HSE06 gives Hf2SSe3 [P-1] a calculated minimum direct energy gap of 1.191 eV. Experimentally, Hf2SSe3 (alloy, P-3m1) has a band gap of 1.35 eV (300 K, optical absorption edge). HSE06 gives Cd3MgO4 [Pmmm] a calculated minimum direct energy gap of 1.389 eV. M06-2X predicts that MgB2GeN4 [I-42m] has a calculated minimum direct energy gap of 7.301 eV. HSE06 predicts that chalcopyrite BeSiAs2 [I-42d] has a calculated minimum direct energy gap of 1.697 eV. PBEsol0 gives PbZnP2 [I-42d] a calculated minimum direct energy gap of 1.018 eV. HSE06 gives brownmillerite-type In2Sr2O5 (+1.6% uniaxial strain along [100]) a calculated minimum direct energy gap of 2.257 eV. PBEsol+U gives GaZn2PN4 [I-4] (+3% biaxial strain in the (001) plane, other dimensions held) a calculated minimum direct energy gap of 3.068 eV. HSE06 predicts that BaCsCO3F [P-6m2] (remark: doubtful: two programs disagree under PBEsol) has a calculated minimum direct energy gap of 5.872 eV. evGW@r2SCAN predicts that Au2Rb5CsBr4 [C2/m] (-0.5% biaxial strain in the (001) plane) has a calculated minimum direct energy gap of 6.014 eV. PBEsol+U gives HfZnCu2S4 [I-42m] (-0.8% biaxial strain in the (001) plane) a calculated minimum direct energy gap of 1.596 eV. DSH predicts that rock-salt SrSe [Fm-3m] (-2.4% biaxial strain in the (001) plane) has a calculated minimum direct energy gap of 4.217 eV. In the lab, unstrained SrSe (NaCl type, Fm-3m) shows a smallest direct gap of 4.47 eV (single crystal, 2 K, direct gap at X point). HSE06 gives AgKF6 [R-3m] (at 4.5 GPa) a calculated minimum direct energy gap of 3.346 eV. B3PW91 predicts that Zn2NaKP2 [P4mm] has a calculated minimum direct energy gap of 1.934 eV. HSE06 predicts that famatinite Cu3SbS4 [I-42m] (+2% uniaxial strain along [100]) (remark: doubtful) has a calculated minimum direct energy gap of 0.792 eV. Measurements on unstrained Cu3SbS4 (famatinite, I-42m) find a band gap of 0.74 eV (298 K). HSE06 predicts that cubic ZnSe (+2% biaxial strain in the (110) plane) has a calculated minimum direct energy gap of 2.178 eV. Measurements on ZnSe (F-43m) find a band gap of 2.7 eV (p-type). HSE06 predicts that AsSO3F [P2_1/m] has a calculated minimum direct energy gap of 5.722 eV and a hole effective mass m_h* harmonically averaged over directions of 1.734 m_0. TASK predicts that wurtzite ZnO has a calculated minimum direct energy gap of 2.046 eV. Measurements on it find a band gap of 3.4 eV (wurtzite, 300 K). HSE06 predicts that zinc-blende ZnS [F-43m] (-1% uniaxial strain along [001]) has a calculated minimum direct energy gap of 3.365 eV. Experiment gives unstrained ZnS (sphalerite, F-43m) a band gap of 3.6 eV (at Γ). r2SCAN+D3(BJ) predicts that AsSeBr [R3m] has a calculated minimum direct energy gap of 1.416 eV. PBEsol+D3(BJ) gives wurtzite CdSe a calculated minimum direct energy gap of 0.604 eV. In experiments on CdSe (P63mc), the band gap is 1.75 eV (298 K). LDA predicts that KGaSe2 [C2/c] (+2.4% biaxial strain in the (001) plane) has a calculated minimum direct energy gap of 2.233 eV. HSE06+D3 predicts that SiBr2Cl [C2/m] (at 0.5 GPa) has a calculated minimum direct energy gap of 5.443 eV. r2SCAN+D3(BJ) predicts that Bi3S3O2 [I4/mmm] has a calculated minimum direct energy gap of 0.551 eV. r2SCAN+D4 predicts that Ca4SrO5 [C2/m] (-1.6% biaxial strain in the (001) plane) has a calculated minimum direct energy gap of 4.292 eV. BEEF-vdW predicts that TiAgNaF6 [P312] has a calculated minimum direct energy gap of 2.558 eV. HSE06 predicts that Al5As3Sb2 [Imm2] (+1% biaxial strain in the (001) plane) has a calculated minimum direct energy gap of 1.403 eV. r²SCAN gives ThLi2K2S4 [C2/m] a calculated minimum direct energy gap of 3.050 eV. r²SCAN predicts that Zn3CdO4 [R3m] has a calculated minimum direct energy gap of 0.535 eV. In experiments on Zn3CdO4 (alloy, P63mc), the band gap is 2.46 eV (film, near-band-edge luminescence). HSE06 gives BaSnSSe [Pmm2] a calculated minimum direct energy gap of 0.759 eV and a hole effective mass m_h* harmonically averaged over directions of 0.197 m_0. LDA predicts that Mg5Se2Te3 [I-4m2] has a calculated minimum direct energy gap of 1.991 eV. HSE06 predicts that Ba2MgCaSe4 [P2/m] has a calculated minimum direct energy gap of 2.684 eV. HSE06 predicts that LaBaS2F [P4/nmm] (-1% biaxial strain in the (100) plane) has a calculated minimum direct energy gap of 1.251 eV, an E_strained − E_unstrained of 1.637 meV/atom and an average in-plane stress (tensile positive) of -1.010 GPa.